Formula & Symmetry & System & Functional & Remark & Result & experiment \\
\hline
InAlGa2Se6 & Cm & - & r²SCAN+D3(BJ) & - & enthalpy of mixing ΔH$_{mix}$ from the Cmc21 end members GaAlSe$_{3}$ and GaInSe$_{3}$ 5.755 meV/atom & - \\
AlIr$_{3}$V$_{2}$ & P4/mmm, no. 123 & - & SevenNet-0 (machine-learned potential) & - & G$_{H}$ 43.24 GPa; modulus of elasticity (Hill average) 122.2 GPa; single-crystal elastic constant C11 267.0 GPa; single-crystal elastic constant C12 212.8 GPa; single-crystal elastic constant C13 229.0 GPa; single-crystal elastic constant C33 251.6 GPa & - \\
PbTe$_{3}$ & P4/nmm, no. 129 & selenium dopant on a tellurium site (next to 6 Te), 1 in 24 & vdW-DF & doubtful: it includes the strain energy of another functional's geometry & ΔE$_{sub}$ 0.18 eV & - \\
NiSi & - & film with its surfaces parallel to the (001) planes, about 11 Å thick & DFT (LDA) & - & computed band gap 0.00 eV & - \\
Rh$_{5}$Ti(100) surface & Cmmm, no. 65 & 7.6 Å film & WC & doubtful: it includes the strain energy of another functional's geometry & E$_{surf}$ 2.79 J/m² & - \\
RhMnHf$_{2}$ & P4/mmm, no. 123 & chromium dopant on a manganese site, 1 in 8 & r²SCAN+rVV10 & - & ΔE$_{sub}$ 0.77 eV & - \\
GaRh$_{6}$V & P4/mmm, no. 123 & iridium dopant on a rhodium site (next to 8 Rh and 4 V), 1 in 24 & r²SCAN-L & - & average DOS within approximately ±0.4 eV of the Fermi level 0.883 states/eV per atom & - \\
Ni3Ge2 & R-3m & (0001) surface, 12.2 Å film & DFT-HSE06 & - & electron work function 4.72 eV & - \\
Nb5Au & Cmmm & (100) surface, 4.6 Å film & DFT (LDA) & - & electron work function 4.56 eV & - \\
PtBa$_{2}$ & R$\bar{3}$m, no. 166 & - & TM & doubtful: it includes the strain energy of another functional's geometry & ΔH$_{f}$ -0.46 eV atom⁻¹ & - \\
Nb & - & film with its surfaces parallel to the (001) planes, about 14 Å thick & DFT-PBEsol & - & electron work function 4.61 eV & - \\
Al$_{4}$Ni$_{2}$MoNb & P$\bar{4}$m2, no. 115 & neutral molybdenum-on-aluminum antisite defect (next to 4 Al, 2 Mo, 2 Nb and 4 Ni), 32-atom cell, from the pure elements & MACE-MPA-0 (machine-learned potential) & - & energy of formation 0.85 eV & - \\
AlIn$_{2}$As$_{3}$(010) surface & Imm2, no. 44 & 6.3 Å film & DFT-PBEsol & - & E$_{surf}$ 0.63 J/m² & - \\
ZrTi2Nb6 & C2/m & (100) surface, 9.6 Å film & EV93 & - & electron work function 3.08 eV & - \\
Zn$_{6}$Hg$_{2}$S$_{5}$Se$_{3}$ & R3m, no. 160 & neutral selenium-on-sulfur antisite defect (site 1 of 5), 48-atom cell & DFT-HSE06 & - & mean radial shift ⟨Δr⟩ of the defect's first neighbours (negative if inward) 0.099 Å; largest displacement of a host atom 0.531 Å & - \\
TiPt7 & C2/m & Zr substituting for Ti, 1 in 4 & r²SCAN+SOC & - & average DOS within approximately ±0.4 eV of the Fermi level 0.789 states/eV per atom & - \\
CaGe$_{2}$As$_{2}$ & R$\bar{3}$m, no. 166 & ultrathin sheet, 1 layer & DFT-r2SCAN & - & conduction band minimum below the vacuum level 3.62 eV & - \\
Sn$_{8}$AgAu$_{6}$(0001) surface & R$\bar{3}$, no. 148 & 12.5 Å film & DFT-PBEsol & - & E$_{surf}$ 0.36 J/m² & - \\
Pt$_{2}$Nb$_{3}$TiTa$_{2}$ & C2, no. 5 & - & vdW-DF-C09 & doubtful: it includes the strain energy of another functional's geometry & ΔH$_{f}$ -0.48 eV atom⁻¹ & - \\
SnSc$_{3}$(111) surface & Pm$\bar{3}$m, no. 221 & 7.7 Å film & DFT-PBEsol & - & electron work function 3.74 eV & - \\
BaCs$_{2}$I$_{4}$(010) surface & C2/m, no. 12 & 10.2 Å film & r²SCAN+D4 & - & conduction band minimum below the vacuum level 1.76 eV & - \\
Rb$_{2}$GeClI$_{2}$Br & Immm, no. 71 & - & PET-MAD-S 1.6 (machine-learned potential) & - & ΔH$_{f}$ -1.46 eV atom⁻¹ & - \\
Ca2Al2O5 & Ima2 & W substituting for Al (4-fold site), 1 in 8 & DFT-HSE06 & - & computed widest gap in the density of states around E$_{F}$ 1.963 eV; computed electronic gap between occupied and empty levels 1.963 eV; total spin magnetic moment of the cell 1 μ_B & - \\
GaIn$_{6}$ScN$_{8}$ & Pm, no. 6 & neutral gallium-on-indium antisite defect (site 5 of 6), 32-atom cell, from the pure elements & DFT-PBEsol & - & energy of formation -0.88 eV & - \\
RuMgAs(10$\bar{1}$0) surface & P$\bar{6}$2m, no. 189 & 17.3 Å film & DFT-HSE06 & doubtful: it includes the strain energy of another functional's geometry & E$_{surf}$ 1.53 J/m² & - \\
HfTaS2Te2 & P3m1 & neutral Ta-on-Te antisite (next to 3 Ta), 24-atom cell & r²SCAN+D3(BJ) & - & mean radial shift ⟨Δr⟩ of the defect's first neighbours (negative if inward) -0.251 Å; largest displacement of a host atom 0.287 Å & - \\
CrTaC2 & P4/mmm & (110) surface, 8.6 Å film & DFT-r2SCAN & doubtful & electron work function 4.06 eV & - \\
Rh$_{3}$Ru$_{11}$ & P3m1, no. 156 & - & DFT-PBEsol & - & single-crystal elastic constant C33 651.9 GPa; single-crystal elastic constant C44 153.4 GPa; ν$_{H}$ 0.272 & - \\
TiHf$_{3}$N$_{4}$ & P4/mmm, no. 123 & neutral missing nitrogen atom (next to 2 Hf and 4 Ti), 32-atom cell, from the pure elements & r²SCAN+SOC & - & energy of formation 2.98 eV & - \\
BiGaSr(100) surface & Pnma, no. 62 & 12.5 Å film & HISS+SOC & - & average DOS within approximately ±0.2 eV of the Fermi level 0.278 states/eV per atom & - \\
BiTlAg$_{2}$Cl$_{6}$ & R3, no. 146 & neutral missing silver atom (site 2 of 2), 30-atom cell & optB88-vdW & - & computed widest gap in the density of states around E$_{F}$ 2.525 eV; computed electronic gap between occupied and empty levels 0.000 eV & - \\
Ag$_{2}$SeO$_{3}$ & P2$_{1}$/c, no. 14 & antimony dopant on a selenium site, 1 in 8 & DD-r²SCANH & doubtful & computed widest gap in the density of states around E$_{F}$ 2.315 eV & undoped Ag2SeO3 (P21/c): band gap 3.72 eV (powder, diffuse reflectance) \\